Simulation summary

When β-gallium mononitride (+1.5% biaxial strain in the (001) plane) is calculated with DFT (PBE), the cell volume per atom is 11.9 A^3/atom. Experimentally, unstrained GaN (P63mc) has a volume of 11.52 Å³/atom (diffraction).
We ran PET-OMat-S (machine-learned potential) on ordered Cs$_{0.5}$Na$_{1.5}$S [C2/m] (on the lattice of CsAg3S2) and found that its min. optical phonon freq. at Γ (imag. as negative) is 42.44 1/cm.